Computed values

In2CaSi2 (P-3m1)
functional: PBEsol
softest optical mode frequency at q = 0 (negative if unstable): 66.76 cm⁻¹
ρab (phonon-limited, 300 K): 30.05 μΩ·cm
phonon-limited resistivity along the c axis at 300 K: 54.12 μΩ·cm
λep: 0.224
electronic mean free path ℓ at 300 K: 14.65 nm

GeO2 (I-42d)
functional: HSE06
calculated band gap Eg: 5.78 eV
measured: GeO2 (rutile, P42/mnm): band gap = 4.68 eV (10 K, optical absorption)

CuLaAl (P4/nmm)
functional: HSE06
DOS near EF (about ±0.2 eV): 0.505 states/eV per atom
shear modulus (VRH average): 22.29 GPa
E_Hill: 55.83 GPa
C11: 108.0 GPa
C12: 14.24 GPa
C13: 26.23 GPa

IrNaSe2 (R-3m)
functional: PBEsol
max. Γ phonon freq. (computed cell): 220.7 cm⁻¹

W2Hf3 (R-3m), constrained to the Ta3W2 lattice
functional: PET-OMAD-S (machine-learned potential)
softest optical mode frequency at q = 0 (negative if unstable): 108.2 cm⁻¹

K2ClBr (P4/mmm)
functional: HSE06
mass density: 2.319 g/cm³
⟨dNN⟩: 3.259 Å
cell length a: 4.611 Å
cell length c: 6.519 Å
⟨dNN⟩ (K site, 6-fold coordination): 3.260 Å

In3LuO4F4 (P1)
functional: PBEsol
B0: 121 GPa

HfZrN2 (Pmmn)
functional: r2SCAN
B0: 274 GPa

In12Mn (Im-3)
functional: PBEsol
ΔHf: 0.07 eV/atom

Ga2Mg4BaSi (P4/mmm)
functional: vdW-DF3-opt1
ΔHf: -0.30 eV/atom

ZnAgCuSiSTe3 (P1), biaxial ε∥ = -0.8%, (001) plane
functional: HSE06
cell length a: 5.820 Å
b lattice parameter: 5.862 Å
cell length c: 7.267 Å
mass density: 5.456 g/cm³
⟨dNN⟩: 2.401 Å
shortest Ag nearest-neighbour distance: 2.520 Å

In2AgAuPd (P3m1)
functional: LDA
cell volume per atom: 19.3 Å³/atom

B4PAsSb2 (Amm2), biaxial ε∥ = -0.75%, (010) plane
functional: PBEsol
cell volume per atom: 14.9 Å³/atom

dhcp Pd (P63/mmc)
functional: BEEF-vdW
calculated band gap Eg: 0.00 eV
measured: Pd (phase not stated): band gap = 0 eV (a metal, no gap)

GaAu2MgCa (I-4m2)
functional: PBEsol
cell volume per atom: 20.8 Å³/atom

sodium arsenide (P6_3/mmc)
functional: PBEsol
remark: doubtful: the gap is so narrow that the bands may be crossed or inverted
calculated band gap Eg: 0.14 eV